Relaxed structures from a DFT study of interstitial K in PbTiO3 (P4mm)

They can include metastable forms and reference structures, such as a clean host or a free molecule. Learned potentials proposed many of the starting structures, and made any amorphous part.

A periodic cell (KO36Pb12Ti12, charge +1), relaxed in r2SCAN with forces of up to 0.37 eV/Å left:
61
Lattice="7.6846 -3.8423 4.4826 3.8423 7.6846 -4.4826 -3.8423 7.6846 4.4826" pbc="T T T"
O 3.874 5.723 -3.032
Ti 5.788 5.747 -2.523
K 3.828 7.718 -1.646
O 2.01 5.854 -0.839
O 5.676 5.891 -0.768
O 2.01 9.558 -0.806
O 1.988 2.012 -0.659
Pb 7.651 3.922 0.004
Pb 3.828 3.984 0.041
Pb 7.587 7.721 0.039
Pb 0.073 11.494 0.02
Pb 0.093 7.628 0.106
Pb 3.854 11.382 0.101
Pb 3.818 7.638 0.935
O 1.962 0.027 1.433
O 0.004 1.998 1.4
O 9.555 3.893 1.427
O 5.74 0.006 1.632
O 7.66 1.905 1.577
O 3.845 1.977 1.647
O 1.914 3.89 1.621
O 7.643 5.801 1.622
O 5.793 3.885 1.686
O 0.021 5.722 1.695
O 0.044 9.587 1.684
O 1.913 11.487 1.687
Ti 9.589 1.917 1.88
Ti 9.572 5.828 1.924
Ti 1.962 1.981 1.96
O 5.811 7.666 2.01
O 3.832 9.641 2.015
Ti 5.749 1.952 2.058
O 3.843 5.675 2.07
O 1.85 7.653 2.079
Ti 1.849 5.67 2.344
Ti 5.835 5.678 2.324
Ti 5.819 9.638 2.318
Ti 1.853 9.667 2.32
O 1.834 1.859 3.717
O 5.703 -1.839 3.837
O 5.778 1.971 3.826
O -1.848 5.642 3.89
O 1.809 5.566 4.085
O 5.913 5.574 4.071
O 5.824 9.646 4.054
O 1.779 9.758 4.057
Pb 7.684 0.057 4.439
Pb -0.004 7.699 4.498
Pb 3.87 3.783 4.603
Pb 3.816 7.646 4.641
O 5.739 0.041 6.023
O -0.002 5.726 6.125
O 5.763 7.658 6.055
O 3.837 1.91 6.221
O 5.782 3.806 6.224
O 3.844 5.738 6.159
O 1.927 3.802 6.261
Ti 5.805 5.761 6.541
Ti 5.793 1.888 6.617
Ti 1.88 5.77 6.554
Pb 3.884 3.948 8.739

A periodic cell (KO69Pb23Ti23, charge +1), relaxed in r2SCAN:
116
Lattice="-11.5269 3.8423 0 0 -11.5269 4.4826 -3.8423 7.6846 8.9651" pbc="T T T"
O -9.554 3.872 1.435
O -1.96 0.022 1.489
O -11.524 1.907 1.495
O -7.653 1.941 1.645
O -3.864 1.979 1.639
O -3.844 -1.922 1.68
O -9.586 0.016 1.667
O -5.745 0.033 1.722
Ti -1.945 -1.924 2.011
Ti -9.567 1.913 1.987
Ti -1.952 1.993 1.955
Ti -9.62 -1.875 2.114
Ti -5.736 -1.879 2.123
Ti -5.759 1.949 2.136
K -11.504 3.913 2.844
O -1.832 1.895 3.71
O -9.675 2.037 3.742
O -9.657 5.727 3.687
O -9.57 -5.735 3.849
O -1.835 -1.82 3.766
O -5.733 -5.726 3.877
O -1.917 -5.667 3.928
O -5.721 -1.87 3.893
O -9.608 -1.831 3.877
O -5.761 1.948 3.903
Pb -7.644 -7.657 4.495
Pb -3.888 -7.614 4.543
Pb -11.513 -3.774 4.483
Pb -7.624 -3.777 4.513
Pb -3.84 -3.819 4.589
Pb -7.682 -0.001 4.567
Pb -3.806 -0.02 4.617
Pb -11.533 0.056 4.617
Pb -7.74 3.817 4.599
Pb -3.847 3.813 4.579
Pb -11.549 3.785 5.447
O -11.516 -5.683 5.906
O -1.927 -7.628 6.082
O -7.647 -5.71 6.071
O -9.583 -3.785 6.061
O -5.741 -0.001 6.149
O -5.79 3.815 6.146
O -5.769 -7.653 6.153
O -3.846 -5.731 6.167
O -5.758 -3.813 6.158
O -1.942 -3.82 6.225
O -11.524 -1.881 6.157
O -7.676 -1.886 6.155
O -3.835 -1.919 6.221
O -9.591 0.015 6.199
O -7.697 1.894 6.199
O -3.835 1.931 6.205
O -7.713 5.745 6.18
O -13.46 7.643 6.181
Ti -9.547 -5.695 6.414
O -13.536 3.829 6.549
O -9.532 3.82 6.516
O -11.531 5.821 6.498
Ti -1.914 -5.761 6.617
Ti -5.759 -5.75 6.61
Ti -9.61 -1.919 6.608
Ti -5.777 -1.916 6.642
O -11.536 1.825 6.575
Ti -5.77 1.902 6.624
Ti -5.787 5.721 6.617
Ti -9.536 1.837 6.825
Ti -13.518 5.816 6.819
Ti -9.55 5.811 6.805
Ti -2.009 -1.998 6.859
O -5.804 -5.783 8.374
O -13.435 -1.98 8.379
O -9.62 -1.977 8.368
O -5.782 -1.936 8.403
O -5.783 1.889 8.379
O -5.807 5.704 8.371
O -13.415 9.551 8.371
O -13.577 1.803 8.606
O -9.487 1.798 8.57
O -13.538 5.85 8.562
O -9.528 5.843 8.55
Pb -3.882 3.873 9.027
Pb -7.673 7.736 9.02
Pb -11.535 -3.931 9.075
Pb -7.708 -3.871 9.064
Pb -3.895 -3.895 9.11
Pb -11.522 -0.058 9.098
Pb -7.656 -0.035 9.102
Pb -3.88 0.015 9.122
Pb -7.684 3.82 9.074
Pb -11.484 7.701 9.065
Pb -11.519 3.863 9.186
O -11.525 -1.978 10.641
O -7.696 -1.953 10.643
O -11.52 1.91 10.634
O -5.779 3.835 10.628
O -3.855 -5.807 10.675
O -9.591 -3.881 10.677
O -5.784 -3.872 10.683
O -3.869 -1.956 10.72
O -13.456 -0.043 10.705
O -9.611 -0.031 10.692
O -5.767 0.001 10.698
O -7.669 1.905 10.69
O -3.859 1.935 10.694
O -9.606 3.846 10.662
O -13.453 3.854 10.655
O -11.514 5.767 10.67
Ti -13.434 -1.956 11.097
Ti -9.611 -1.935 11.104
Ti -5.79 -1.92 11.11
Ti -13.446 1.92 11.05
Ti -9.582 1.917 11.078
Ti -5.761 1.946 11.133
O -9.61 -1.936 12.858
O -5.82 -1.899 12.866
Pb -3.801 -3.791 13.232

A periodic cell (KO36Pb12Ti12, charge +1), relaxed in r2SCAN with forces of up to 0.39 eV/Å left:
61
Lattice="7.6846 -3.8423 4.4826 3.8423 7.6846 -4.4826 -3.8423 7.6846 4.4826" pbc="T T T"
O 3.89 5.826 -2.737
Ti 1.945 5.791 -2.26
Ti 1.968 9.599 -2.255
Ti 5.717 5.788 -2.087
O 5.732 7.696 -1.87
O 1.951 2.189 -0.757
O 1.973 5.724 -0.496
O 1.932 9.641 -0.486
O 5.742 5.493 -0.349
Pb 0.037 11.686 0.013
Pb 0.061 3.722 0.106
Pb 3.82 7.621 0.079
Pb 7.704 7.577 0.105
Pb -0.001 7.698 0.11
Pb 3.771 3.725 0.163
Pb 7.467 3.772 0.21
O 5.756 0.083 1.574
O 0.021 5.75 1.635
O 5.712 7.665 1.645
O 0.016 9.645 1.601
O 3.819 9.638 1.575
O 9.576 3.846 1.713
O 3.833 5.74 1.728
O 1.919 11.608 1.651
O 0.053 1.885 1.805
O 7.675 1.914 1.805
O 1.902 3.818 1.78
O 5.739 3.786 1.85
O 7.671 5.744 1.789
O 1.865 7.695 1.766
O 3.772 1.891 1.851
Ti 5.719 9.576 1.897
Ti 1.953 9.751 1.924
Ti 1.953 5.694 2.074
Ti 5.769 5.751 2.176
Ti 5.708 1.899 2.296
Ti 1.915 1.914 2.47
O -1.923 5.529 3.702
O 5.683 9.616 3.737
O 5.685 -1.82 3.804
O 1.98 9.732 3.756
O 1.903 5.783 3.889
O 5.736 5.836 3.945
Pb 0.719 7.826 4.01
O 5.744 1.842 4.053
Pb 6.874 11.544 4.091
O 1.917 2.169 4.214
Pb -0.091 4.038 4.485
Pb 3.843 3.935 4.609
Pb 4.024 7.793 4.555
K -1.974 7.688 4.697
O 5.775 -0.093 6.123
O 3.821 1.918 6.144
O 3.823 5.864 6.123
O 5.8 7.8 6.063
O 5.768 3.871 6.244
O -0.108 5.865 6.165
O 1.947 3.946 6.273
Ti 5.762 1.868 6.438
Ti 5.763 5.849 6.469
Ti 1.796 5.885 6.496

A periodic cell (KO36Pb12Ti12, charge +1), relaxed in r2SCAN with forces of up to 0.26 eV/Å left:
61
Lattice="7.6846 -3.8423 4.4826 3.8423 7.6846 -4.4826 -3.8423 7.6846 4.4826" pbc="T T T"
O 3.717 5.797 -3
Ti 5.621 5.766 -2.561
Ti 1.856 9.595 -2.07
O 5.271 5.756 -0.847
O 1.951 5.79 -0.582
O 1.864 1.964 -0.524
O 2.095 9.568 -0.309
Pb 3.791 3.944 0.046
Pb 11.425 3.982 0.075
Pb 3.818 7.559 0.076
Pb 3.823 11.481 0.124
Pb -0.056 3.803 0.167
K 7.395 5.766 0.164
Pb -0.047 7.629 0.153
O 7.745 1.96 1.48
O 1.886 0.055 1.632
O 5.753 0.062 1.647
O 5.793 3.982 1.581
O 5.826 7.521 1.612
O -0.04 9.591 1.74
O 1.91 11.503 1.662
O -0.016 1.948 1.761
O 3.857 1.932 1.763
O 1.885 3.857 1.752
O 9.596 3.921 1.76
O -0.037 5.741 1.787
O 3.802 5.75 1.816
O 1.88 7.647 1.783
O 3.877 9.587 1.786
Ti 5.89 2.107 1.861
Ti 5.899 9.402 1.884
Ti 1.837 1.957 2.142
Ti 9.597 1.976 2.133
Ti 1.838 9.556 2.061
Ti 1.898 5.752 2.244
Ti -1.905 5.721 2.273
Ti 5.731 5.741 2.385
O 7.661 5.732 2.532
O 5.931 2.081 3.671
O 5.873 9.427 3.678
O 5.859 -1.841 3.812
Pb 4.082 10.846 3.84
Pb 4.143 0.704 3.918
O 1.94 1.874 3.947
O 1.934 9.652 3.879
O -1.951 5.745 4.035
O 1.913 5.761 4.02
O 5.569 5.741 4.148
Pb 3.816 7.557 4.594
Pb 7.589 7.655 4.552
Pb -0.049 7.754 4.59
Pb 3.82 3.965 4.663
O 3.923 1.888 6.026
O 1.91 3.813 6.191
O 3.821 5.769 6.183
O 5.729 7.698 6.227
O 5.746 -0.039 6.305
O 5.73 3.822 6.284
O -0.054 5.794 6.299
Ti 1.879 5.79 6.547
Ti 5.729 5.78 6.67

A periodic cell (KO36Pb12Ti12, charge +1), relaxed in HSE06 with forces of up to 0.12 eV/Å left:
61
Lattice="7.6846 -3.8423 4.4826 3.8423 7.6846 -4.4826 -3.8423 7.6846 4.4826" pbc="T T T"
O 3.873 5.725 -3.034
Ti 5.791 5.742 -2.518
K 3.833 7.717 -1.656
O 2.007 5.848 -0.876
O 5.684 5.885 -0.804
O 2.012 9.564 -0.841
O 1.986 2.008 -0.688
Pb 7.653 3.913 0.038
Pb 3.835 3.98 0.085
Pb 7.593 7.723 0.086
Pb 3.858 11.39 0.142
Pb 0.068 11.499 0.051
Pb 0.082 7.635 0.152
Pb 3.821 7.641 0.957
O 1.958 0.027 1.429
O 0.007 1.991 1.395
O 9.563 3.888 1.422
O 5.741 0.005 1.632
O 7.659 1.903 1.57
O 3.848 1.977 1.634
O 1.916 3.89 1.617
O 7.646 5.8 1.622
O 5.795 3.886 1.688
O 0.019 5.723 1.696
O 0.04 9.59 1.69
O 1.914 11.485 1.681
Ti 9.585 1.908 1.886
Ti 9.572 5.825 1.931
Ti 1.97 1.984 1.962
O 5.814 7.668 2.014
O 3.829 9.646 2.017
Ti 5.749 1.954 2.07
O 3.843 5.673 2.065
O 1.847 7.651 2.075
Ti 1.847 5.668 2.342
Ti 5.837 5.675 2.325
Ti 5.817 9.643 2.325
Ti 1.848 9.668 2.323
O 1.843 1.866 3.678
O 5.701 -1.841 3.81
O 5.772 1.969 3.798
O -1.85 5.644 3.857
O 1.801 5.556 4.049
O 5.921 5.569 4.036
O 5.831 9.654 4.027
O 1.773 9.766 4.026
Pb 7.68 0.053 4.469
Pb 0 7.697 4.528
Pb 3.866 3.794 4.642
Pb 3.808 7.644 4.658
O 5.74 0.037 6.02
O 5.76 7.654 6.044
O -0.001 5.726 6.115
O 3.835 1.914 6.224
O 5.782 3.806 6.216
O 3.842 5.739 6.157
O 1.926 3.804 6.26
Ti 5.792 1.887 6.621
Ti 1.877 5.773 6.565
Ti 5.803 5.764 6.55
Pb 3.884 3.949 8.766

A periodic cell (KO36Pb12Ti12, net moment 1 μB), relaxed in HSE06 with forces of up to 0.17 eV/Å left:
61
Lattice="7.6846 -3.8423 4.4826 3.8423 7.6846 -4.4826 -3.8423 7.6846 4.4826" pbc="T T T"
O 3.873 5.726 -3.039
Ti 5.788 5.742 -2.522
K 3.832 7.716 -1.656
O 2.009 5.849 -0.871
O 5.683 5.886 -0.799
O 2.012 9.565 -0.841
O 1.987 2.009 -0.681
Pb 7.65 3.912 0.04
Pb 3.835 3.967 0.09
Pb 7.596 7.72 0.085
Pb 3.858 11.401 0.142
Pb 0.068 11.496 0.056
Pb 0.065 7.636 0.157
Pb 3.817 7.64 0.972
O 1.959 0.025 1.424
O 0.004 1.99 1.39
O 9.563 3.89 1.418
O 5.742 0.006 1.632
O 7.661 1.905 1.572
O 3.844 1.973 1.635
O 1.912 3.884 1.617
O 7.649 5.795 1.618
O 5.795 3.883 1.683
O 0.015 5.719 1.692
O 0.039 9.597 1.687
O 1.913 11.49 1.678
Ti 9.59 1.91 1.883
Ti 9.573 5.822 1.923
Ti 1.964 1.981 1.956
O 5.819 7.668 2.004
O 3.833 9.65 2.012
Ti 5.751 1.957 2.064
O 3.844 5.669 2.06
O 1.844 7.655 2.075
Ti 1.852 5.672 2.344
Ti 5.832 5.681 2.322
Ti 5.813 9.639 2.321
Ti 1.853 9.662 2.324
O 1.839 1.862 3.681
O 5.704 -1.843 3.812
O 5.777 1.975 3.803
O -1.85 5.64 3.858
O 5.914 5.574 4.044
O 5.825 9.648 4.031
O 1.78 9.758 4.037
O 1.809 5.564 4.062
Pb 7.683 0.056 4.474
Pb 0.003 7.699 4.533
Pb 3.867 3.796 4.645
Pb 3.807 7.646 4.667
O 5.74 0.035 6.015
O 5.759 7.659 6.047
O -0.002 5.73 6.116
O 3.838 1.914 6.217
O 5.785 3.806 6.214
O 3.844 5.744 6.158
O 1.93 3.807 6.258
Ti 5.806 5.764 6.547
Ti 5.791 1.886 6.615
Ti 1.88 5.77 6.559
Pb 3.88 3.946 8.763

A periodic cell (KO36Pb12Ti12, charge +1), relaxed in DD-RSH-CAM:
61
Lattice="7.6846 -3.8423 4.4826 3.8423 7.6846 -4.4826 -3.8423 7.6846 4.4826" pbc="T T T"
O 3.878 5.722 -3.031
Ti 5.793 5.739 -2.524
K 3.83 7.713 -1.645
O 2.002 5.842 -0.903
O 2.011 9.568 -0.861
O 5.69 5.881 -0.825
O 1.972 2.003 -0.705
Pb 7.656 3.912 0.051
Pb 3.841 3.975 0.097
Pb 7.592 7.724 0.101
Pb 0.068 11.504 0.064
Pb 0.069 7.637 0.168
Pb 3.866 11.395 0.153
Pb 3.823 7.646 0.977
O 1.959 0.027 1.431
O 0.006 1.992 1.398
O 9.563 3.895 1.425
O 5.743 0 1.632
O 7.655 1.904 1.562
O 3.848 1.978 1.619
O 1.918 3.895 1.622
O 7.64 5.802 1.627
O 5.794 3.889 1.696
O 0.019 5.722 1.712
O 0.042 9.589 1.701
O 1.917 11.481 1.68
Ti 9.586 1.908 1.874
Ti 9.569 5.827 1.927
Ti 1.97 1.985 1.954
O 5.808 7.672 2.015
O 3.833 9.637 2.021
Ti 5.748 1.953 2.06
O 3.846 5.684 2.058
O 1.857 7.653 2.069
Ti 1.849 5.67 2.343
Ti 5.836 5.676 2.33
Ti 5.817 9.642 2.337
Ti 1.851 9.669 2.326
O 1.848 1.867 3.654
O 5.702 -1.84 3.797
O 5.769 1.96 3.775
O -1.854 5.646 3.849
O 1.806 5.553 4.039
O 5.924 5.568 4.03
O 5.832 9.655 4.03
O 1.775 9.769 4.017
Pb 7.678 0.052 4.486
Pb -0.004 7.698 4.541
Pb 3.867 3.792 4.658
Pb 3.805 7.643 4.672
O 5.738 0.043 6.019
O 5.757 7.651 6.041
O 0.002 5.724 6.106
O 3.831 1.913 6.236
O 5.785 3.804 6.205
O 3.84 5.738 6.153
O 1.926 3.799 6.265
Ti 5.803 5.765 6.545
Ti 5.791 1.887 6.625
Ti 1.876 5.771 6.563
Pb 3.882 3.953 8.777

A periodic cell (KO36Pb12Ti12, net moment 1 μB), relaxed in DD-RSH-CAM with forces of up to 0.15 eV/Å left:
61
Lattice="7.6846 -3.8423 4.4826 3.8423 7.6846 -4.4826 -3.8423 7.6846 4.4826" pbc="T T T"
O 3.872 5.713 -3.024
Ti 5.778 5.741 -2.536
K 3.834 7.717 -1.633
O 1.997 5.845 -0.913
O 2.007 9.571 -0.869
O 5.685 5.885 -0.836
O 1.966 1.989 -0.707
Pb 0.008 3.919 0.013
Pb 7.664 3.924 0.035
Pb 3.829 3.981 0.136
Pb 7.605 7.723 0.085
Pb 0.086 11.509 0.058
Pb 0.063 7.624 0.215
Pb 3.889 11.413 0.158
Pb 3.78 7.603 1.01
O 1.942 0.023 1.408
O -0.008 1.974 1.381
O 9.565 3.894 1.419
O 5.751 0.008 1.624
O 7.662 1.902 1.553
O 3.857 1.965 1.612
O 1.911 3.843 1.567
O 7.648 5.8 1.6
O 5.833 3.876 1.703
O -0.046 5.712 1.666
O 0.029 9.632 1.715
O 1.926 11.489 1.66
Ti 9.584 1.904 1.863
Ti 1.965 1.99 1.934
Ti 9.564 5.818 1.92
O 5.806 7.668 2.011
O 3.838 9.633 2.016
Ti 5.763 1.957 2.051
O 3.929 5.65 2.083
O 1.828 7.74 2.098
Ti 5.841 5.671 2.341
Ti 5.816 9.625 2.332
Ti 1.851 9.67 2.338
Ti 1.84 5.656 2.434
O 1.839 1.877 3.64
O 5.696 -1.856 3.76
O 5.774 1.955 3.767
O -1.855 5.626 3.844
O 5.833 9.641 4.027
O 1.789 9.784 4.035
O 5.937 5.577 4.05
O 1.871 5.595 4.217
Pb -0.004 7.691 4.543
Pb 3.843 3.808 4.66
Pb 3.795 7.628 4.672
O 5.714 0.03 6.004
O 5.75 7.653 6.046
O -0.013 5.73 6.105
O 3.822 1.906 6.215
O 5.782 3.809 6.209
O 3.851 5.732 6.158
O 1.923 3.781 6.26
Ti 1.875 5.772 6.509
Ti 5.806 5.776 6.538
Ti 5.791 1.881 6.614
Pb 3.881 4.009 8.745

A periodic cell (KO36Pb12Ti12, net moment 1 μB), relaxed in HSE06:
61
Lattice="7.6846 -3.8423 4.4826 3.8423 7.6846 -4.4826 -3.8423 7.6846 4.4826" pbc="T T T"
O 3.868 5.719 -3.025
Ti 5.78 5.743 -2.526
K 3.839 7.724 -1.632
O 2.002 5.848 -0.877
O 2.011 9.574 -0.851
O 5.682 5.886 -0.811
O 1.984 1.993 -0.683
Pb 0.004 3.912 0
Pb 7.661 3.915 0.025
Pb 0.077 11.504 0.047
Pb 3.831 3.976 0.118
Pb 7.596 7.721 0.073
Pb 3.879 11.409 0.134
Pb 0.071 7.63 0.191
Pb 3.773 7.599 0.996
O 1.949 0.017 1.413
O -0.01 1.973 1.381
O 9.563 3.885 1.423
O 5.751 0.01 1.64
O 7.666 1.894 1.567
O 3.858 1.964 1.63
O 1.908 3.843 1.574
O 7.649 5.796 1.596
O 5.834 3.871 1.693
O -0.037 5.712 1.658
O 0.029 9.637 1.698
O 1.925 11.494 1.655
Ti 9.585 1.907 1.883
Ti 1.968 1.991 1.943
Ti 9.566 5.823 1.921
O 5.812 7.666 1.99
O 3.835 9.642 1.996
Ti 5.76 1.96 2.065
O 3.917 5.633 2.075
O 1.808 7.731 2.088
Ti 5.837 5.671 2.335
Ti 5.814 9.626 2.314
Ti 1.852 9.669 2.332
Ti 1.841 5.658 2.424
O 1.835 1.874 3.664
O 5.698 -1.863 3.782
O 5.774 1.969 3.795
O -1.848 5.634 3.848
O 5.831 9.642 4.019
O 1.791 9.773 4.038
O 5.928 5.585 4.052
O 1.867 5.607 4.204
Pb 0.01 7.687 4.524
Pb 3.846 3.816 4.636
Pb 3.795 7.629 4.653
O 5.717 0.027 6.006
O -0.011 5.731 6.121
O 5.748 7.659 6.05
O 3.826 1.911 6.205
O 5.781 3.817 6.217
O 3.855 5.738 6.17
O 1.927 3.789 6.258
Ti 1.876 5.772 6.522
Ti 5.81 5.773 6.549
Ti 5.794 1.886 6.606
Pb 3.874 3.984 8.75
